DFT results

Experiment gives ZnSnAs2 (I-42d) a volume of 25.04 Å³/atom (diffraction). MS1 gives chalcopyrite ZnSnAs2 a volume per atom of 25.4 Å³ per atom.
In the lab, AlSb (F-43m) shows a volume of 28.86 Å³/atom (diffraction). WC predicts that aluminum antimonide (AlSb) has a volume per atom of 29.1 Å³ per atom.
In experiments on unstrained GaS (P63/mmc), the volume is 21.57 Å³/atom (diffraction). r2SCAN+rVV10 predicts that rhombohedral gallium sulfide (GaS) (R-3m, no. 166) (uniaxial strain ∥ [0001]: -0.5%) has a volume per atom of 21.6 Å³ per atom.
PET-MAD-S 1.6 (machine-learned potential) predicts that Ti2GaC (R3m) has a volume per atom of 13.6 Å³ per atom.